r²SCAN run on As3La6SbSe2 in C2 finished: ρ = 6.123 g cm⁻³, average nearest-neighbor distance ⟨d_NN⟩ = 3.072 Å, unit-cell parameter a = 7.631 Å, b-axis lattice constant = 13.22 Å, length of lattice vector c = 7.624 Å, cell angle beta (conventional cell) = 109.4 °
r²SCAN run on ZnTe (zinc telluride) in R3m finished: ρ = 5.605 g cm⁻³, average nearest-neighbor distance ⟨d_NN⟩ = 2.646 Å, unit-cell parameter a = 4.317 Å, length of lattice vector c = 31.88 Å, Te-site bond length averaged over the 4 nearest neighbours = 2.648 Å [measured: ZnTe (F-43m): density = 5.636 g/cm³ (300 K)]
r²SCAN run on Li-Ag-Sn compound Li2AgSn in Fm-3m finished: ρ = 5.859 g cm⁻³, average nearest-neighbor distance ⟨d_NN⟩ = 2.808 Å, unit-cell parameter a = 6.484 Å, Li-site bond length averaged over the 8 nearest neighbours = 2.808 Å [measured: a = 6.565 Å (diffraction)]
GGA-PBEsol run on SrIn2H2 (strontium indium hydride) in P-3m1 finished: ρ = 5.655 g cm⁻³, average nearest-neighbor distance ⟨d_NN⟩ = 2.065 Å, unit-cell parameter a = 4.775 Å, length of lattice vector c = 4.747 Å, mean radius of the first coordination shell around the indium site = 1.889 Å
r²SCAN run on CaNbO6Sb in Cm finished: ρ = 4.678 g cm⁻³, average nearest-neighbor distance ⟨d_NN⟩ = 1.939 Å, unit-cell parameter a = 10.05 Å, b-axis lattice constant = 3.851 Å, length of lattice vector c = 7.236 Å, cell angle beta (conventional cell) = 117.2 °
HSE run on Ga2Al2AsP2Sb in Cmm2 finished: ρ = 4.066 g cm⁻³, average nearest-neighbor distance ⟨d_NN⟩ = 2.437 Å, unit-cell parameter a = 8.048 Å, b-axis lattice constant = 8.052 Å, length of lattice vector c = 5.697 Å, mean nearest-neighbour (NN) distance of arsenic for a coordination number of 4 = 2.471 Å
r²SCAN run on LuSc2F9 (lutetium scandium fluoride) in R-3 finished: ρ = 4.779 g cm⁻³, average nearest-neighbor distance ⟨d_NN⟩ = 2.081 Å, unit-cell parameter a = 6.522 Å, length of lattice vector c = 12.33 Å, mean nearest-neighbour (NN) distance of lutetium for a coordination number of 8 = 2.227 Å, mean nearest-neighbour (NN) distance of scandium for a coordination number of 8 = 2.159 Å
r²SCAN run on Nb6Pt3CuNi2 in C2/m finished: ρ = 11.99 g cm⁻³, average nearest-neighbor distance ⟨d_NN⟩ = 2.742 Å, unit-cell parameter a = 9.763 Å, b-axis lattice constant = 5.503 Å, length of lattice vector c = 6.828 Å, cell angle beta (conventional cell) = 91.78 °
r²SCAN run on C3N6Sc2 in C2/m finished: ρ = 2.899 g cm⁻³, average nearest-neighbor distance ⟨d_NN⟩ = 1.394 Å, unit-cell parameter a = 13.62 Å, b-axis lattice constant = 3.507 Å, length of lattice vector c = 5.062 Å, cell angle beta (conventional cell) = 95.83 °
HSE run on FLiO4SZn in C2/c finished: ρ = 3.353 g cm⁻³, average nearest-neighbor distance ⟨d_NN⟩ = 1.617 Å, unit-cell parameter a = 7.238 Å, b-axis lattice constant = 7.997 Å, length of lattice vector c = 7.215 Å, cell angle beta (conventional cell) = 117.3 °
r²SCAN+D3(BJ) run on HgNSY in R-3m finished: ρ = 7.059 g cm⁻³, average nearest-neighbor distance ⟨d_NN⟩ = 2.494 Å, unit-cell parameter a = 3.821 Å, length of lattice vector c = 37.46 Å
r²SCAN run on Al3GaO4 in C2 finished: ρ = 3.481 g cm⁻³, average nearest-neighbor distance ⟨d_NN⟩ = 1.891 Å, unit-cell parameter a = 4.992 Å, b-axis lattice constant = 8.288 Å, length of lattice vector c = 4.995 Å, cell angle beta (conventional cell) = 97.67 °
GGA-PBEsol run on Gd-Pd-Zn-Al compound GdPdZn2Al in Imm2 finished: ρ = 7.754 g cm⁻³, average nearest-neighbor distance ⟨d_NN⟩ = 2.617 Å, unit-cell parameter a = 3.922 Å, b-axis lattice constant = 4.085 Å, length of lattice vector c = 11.27 Å, Gd-site bond length averaged over the 16 nearest neighbours = 3.274 Å
r²SCAN run on Ta-Ag-Al compound TaAgAl in I4mm finished: ρ = 10.53 g cm⁻³, average nearest-neighbor distance ⟨d_NN⟩ = 2.827 Å, unit-cell parameter a = 2.828 Å, length of lattice vector c = 12.46 Å, Ag-site bond length averaged over the 12 nearest neighbours = 2.882 Å
HSE run on Pb2AlTaO6 (lead aluminum tantalum oxide) in Fm-3m finished: ρ = 9.909 g cm⁻³, average nearest-neighbor distance ⟨d_NN⟩ = 2.105 Å, unit-cell parameter a = 7.838 Å, mean nearest-neighbour (NN) distance of lead for a coordination number of 12 = 2.771 Å
HSE run on CdMgSe2Te2Zn2 in Pm finished: ρ = 4.971 g cm⁻³, average nearest-neighbor distance ⟨d_NN⟩ = 2.578 Å, unit-cell parameter a = 7.498 Å, b-axis lattice constant = 4.303 Å, length of lattice vector c = 7.501 Å, cell angle beta (conventional cell) = 110.0 °
r²SCAN run on TiTaW2Si2 in Fmm2 finished: ρ = 12.11 g cm⁻³, average nearest-neighbor distance ⟨d_NN⟩ = 2.542 Å, unit-cell parameter a = 4.979 Å, b-axis lattice constant = 8.565 Å, length of lattice vector c = 8.397 Å, Ti-site bond length averaged over the 15 nearest neighbours = 2.944 Å
r²SCAN run on RbReCl6 (rubidium rhenium chloride) in R-3 finished: ρ = 3.713 g cm⁻³, average nearest-neighbor distance ⟨d_NN⟩ = 2.467 Å, unit-cell parameter a = 9.348 Å, length of lattice vector c = 8.587 Å, Rb-site bond length averaged over the 12 nearest neighbours = 3.566 Å
r²SCAN run on K2NiF6 in Fm-3m finished: ρ = 3.233 g cm⁻³, average nearest-neighbor distance ⟨d_NN⟩ = 2.020 Å, unit-cell parameter a = 8.018 Å, K-site bond length averaged over the 12 nearest neighbours = 2.843 Å [measured: a = 8.11 Å (cubic)]
HSE run on NaLiSc2Te4 (sodium lithium scandium telluride) in I-4 finished: ρ = 3.598 g cm⁻³, average nearest-neighbor distance ⟨d_NN⟩ = 2.832 Å, unit-cell parameter a = 6.802 Å, length of lattice vector c = 12.57 Å, Sc-site bond length averaged over the 4 nearest neighbours = 2.788 Å
r²SCAN run on Ge6PbSn in R3m finished: ρ = 5.974 g cm⁻³, average nearest-neighbor distance ⟨d_NN⟩ = 2.543 Å, unit-cell parameter a = 4.163 Å, length of lattice vector c = 42.31 Å, Pb-site bond length averaged over the 4 nearest neighbours = 2.791 Å
r²SCAN run on CsRbV2As4 (cesium rubidium vanadium arsenide) in F-43m finished: ρ = 3.572 g cm⁻³, average nearest-neighbor distance ⟨d_NN⟩ = 2.789 Å, unit-cell parameter a = 10.48 Å, As-site bond length averaged over the 2 nearest neighbours = 2.270 Å
r²SCAN run on NbRu3Si4 in R3 finished: ρ = 7.726 g cm⁻³, average nearest-neighbor distance ⟨d_NN⟩ = 2.400 Å, unit-cell parameter a = 6.727 Å, length of lattice vector c = 8.364 Å, Ru-site bond length averaged over the 13 nearest neighbours = 2.733 Å
r²SCAN run on ZrRu6Si4 (zirconium ruthenium silicide) in P-6m2 finished: ρ = 8.651 g cm⁻³, average nearest-neighbor distance ⟨d_NN⟩ = 2.446 Å, unit-cell parameter a = 6.911 Å, length of lattice vector c = 3.759 Å, mean radius of the first coordination shell around the ruthenium site = 2.585 Å
r²SCAN run on RbMgCuSe2 in Cmme finished: ρ = 4.045 g cm⁻³, average nearest-neighbor distance ⟨d_NN⟩ = 2.586 Å, unit-cell parameter a = 6.414 Å, b-axis lattice constant = 14.38 Å, length of lattice vector c = 5.899 Å, Rb-site bond length averaged over the 6 nearest neighbours = 3.654 Å
GGA-PBEsol run on Au-Al compound Au2Al in P21/m finished: ρ = 13.87 g cm⁻³, average nearest-neighbor distance ⟨d_NN⟩ = 2.569 Å, unit-cell parameter a = 4.341 Å, b-axis lattice constant = 3.625 Å, length of lattice vector c = 6.715 Å, cell angle beta (conventional cell) = 107.5 °
r²SCAN run on Ga2BiSb in P-4m2 finished: ρ = 6.422 g cm⁻³, average nearest-neighbor distance ⟨d_NN⟩ = 2.689 Å, mean nearest-neighbour (NN) distance of antimony for a coordination number of 4 = 2.676 Å, mean nearest-neighbour (NN) distance of bismuth for a coordination number of 4 = 2.730 Å
r²SCAN run on ordered In0.5Al0.5Au in P4/mmm finished: ρ = 11.98 g cm⁻³, average nearest-neighbor distance ⟨d_NN⟩ = 2.803 Å, unit-cell parameter a = 3.080 Å, length of lattice vector c = 7.827 Å, In-site bond length averaged over the 14 nearest neighbours = 3.249 Å
r²SCAN run on Ti3Zn2Ge (titanium zinc germanide) in P4/mmm finished: ρ = 6.251 g cm⁻³, average nearest-neighbor distance ⟨d_NN⟩ = 2.785 Å, unit-cell parameter a = 2.794 Å, length of lattice vector c = 11.81 Å, Ge-site bond length averaged over the 12 nearest neighbours = 2.782 Å
r²SCAN run on AgLi2O4P in I-42m finished: ρ = 4.183 g cm⁻³, average nearest-neighbor distance ⟨d_NN⟩ = 1.759 Å, unit-cell parameter a = 4.821 Å, length of lattice vector c = 7.403 Å, Li-site bond length averaged over the 4 nearest neighbours = 1.998 Å
r²SCAN run on HfTi2VN4 in P3m1 finished: ρ = 8.088 g cm⁻³, average nearest-neighbor distance ⟨d_NN⟩ = 2.121 Å, unit-cell parameter a = 2.942 Å, length of lattice vector c = 10.44 Å, V-site bond length averaged over the 6 nearest neighbours = 2.099 Å
r²SCAN run on zinc-blende AlP in F-43m finished: ρ = 2.341 g cm⁻³, average nearest-neighbor distance ⟨d_NN⟩ = 2.372 Å, unit-cell parameter a = 5.479 Å, mean nearest-neighbour (NN) distance of aluminum for a coordination number of 4 = 2.372 Å [measured: density = 2.42 g/cm³ (zincblende, 298 K), a = 5.44 Å (zincblende)]